Q: What does PBEsol give for N₇Sc₆Y [#166] ((0001) plane strained biaxially by -0.5%)?
A: The calculated energy gap is 0.00 eV.

Q: What does PBE give for GaN₆Sc₅ [#123] ((001) plane strained biaxially by +1%) (remark: doubtful: the gap is so narrow that the bands may be crossed or inverted)?
A: The calculated minimum direct band gap is 0.070 eV.

Task: estimate the PBE result for Hf2ZrTaO8 [Pmm2].
Answer: a-axis lattice constant 3.593 Å, lattice parameter b 3.596 Å, lattice parameter c 10.38 Å, calculated density 9.376 g/cm³, mean distance to the closest neighbouring atom 2.065 Å and minimum distance from Ta to its nearest neighbors 2.044 Å

Q: What does GW (G0W0 from PBEsol) give for ordered Na₀.₂₅Li₁.₇₅O [#215]?
A: The calculated energy gap is 6.73 eV.

Task: estimate the PBE result for O₅Ta₂ [#25] (under uniaxial strain of -1.5% in the [100] direction, other dimensions fixed).
Answer: electron effective mass m* 0.57 m_e

Q: What does PBEsol give for AlGaNSb [#187]?
A: The calculated energy gap is 0.00 eV.

Task: estimate the r2SCAN result for Hg₆SSe₅ [#146].
Answer: formation energy -0.24 eV/atom

Q: What does PBEsol give for CoCuNi₂ [#216]?
A: The calculated density is 9.263 g/cm³, the mean distance to the closest neighbouring atom is 2.408 Å, the a-axis lattice constant is 5.561 Å and the ⟨d⟩ from the Cu site to its 8 NNs is 2.408 Å.

Experimentally, MoSSe (P3m1) has a highest zone-centre phonon of 442 cm⁻¹ (film, 1 layer, 10 K, Raman).
Task: estimate the PBE+D3(BJ) result for MoSSe [#186] (under uniaxial strain of -0.8% in the [11̄00] direction) (remark: without LO-TO splitting).
Answer: highest-frequency Γ mode without LO–TO splitting 439 cm⁻¹

Task: estimate the PBE result for Ag₂GaSr [#166] (using the SrCu₂Ga cell parameters).
Answer: electronic density of states near the Fermi level (within about 0.2 eV) 0.470 states/eV per atom and average v_F 7.031 10⁵ m/s

Task: estimate the LDA (VWN) result for MnO₆PtSr₂ [#123].
Answer: electronic density of states near the Fermi level (within about 0.2 eV) 0.603 states/eV per atom and spin polarization near the Fermi level 28.86 %

Q: What does LDA give for AgIn [#12]?
A: The electronic density of states near the Fermi level (within about 0.2 eV) is 0.323 states/eV per atom and the average v_F is 12.07 10⁵ m/s.